DFT results

r²SCAN run on Na2MgGeO4 in Pmn21 finished: calculated least direct gap = 3.56 eV
HSE run on double perovskite Ba₂CdO₆W finished: calculated least direct gap = 4.80 eV, density = 7.60 g/cm³, energy above competing phases = -27 meV/atom
HSE run on Cs₃Hf₂Lu₃S₁₀ in Cm, No. 8 finished: calculated least direct gap = 3.25 eV, calculated band gap with spin-orbit coupling = 2.82 eV
HSE run on HgMnS₂ in P-4m2, No. 115 finished: calculated least direct gap = 1.96 eV
HSE run on ThTe2Br2 in C2/m finished: calculated least direct gap = 1.13 eV
HSE run on CuK₃O₈W₂ in P-1, No. 2 finished: calculated least direct gap = 4.03 eV
HSE run on Pb3MgNb2O9 in Cmmm finished: calculated least direct gap = 3.15 eV; vs experiment: Pb3MgNb2O9 (alloy, Pm-3m): band gap 3.41 eV (spectroscopic ellipsometry)
HSE run on F₄MoO in I4, No. 79 finished: calculated least direct gap = 5.62 eV
HSE run on CuPSSi in Pca2₁, No. 29 finished: calculated least direct gap = 2.26 eV
HSE run on Cr₂CsGaO₈ in C2/m, No. 12 finished: calculated least direct gap = 3.95 eV
HSE run on CuPt-type AlInP₂ finished: calculated least direct gap = 2.45 eV; vs experiment: Al0.5In0.5P (alloy, F-43m): smallest direct gap 2.61 eV (film, 6e+17 carriers per cm³, p-type cladding layer in laser structure, photoreflectance)
rev-vdW-DF2 run on C₃Lu₂N₆ in C2/m, No. 12 finished: calculated least direct gap = 3.71 eV
HSE run on CsLi₃S₂ in C2/m, No. 12 finished: calculated least direct gap = 4.30 eV
r²SCAN run on LiN₃ in C2/m, No. 12 finished: calculated least direct gap = 4.62 eV
r²SCAN run on AsCs₂LiO₄ in Cmc2₁, No. 36 finished: calculated least direct gap = 4.78 eV
HSE run on InTe in P-3m1, No. 164 finished: calculated least direct gap = 0.78 eV; vs experiment: InTe (I4/mcm): band gap 0.22 eV (polycrystal, optical absorption)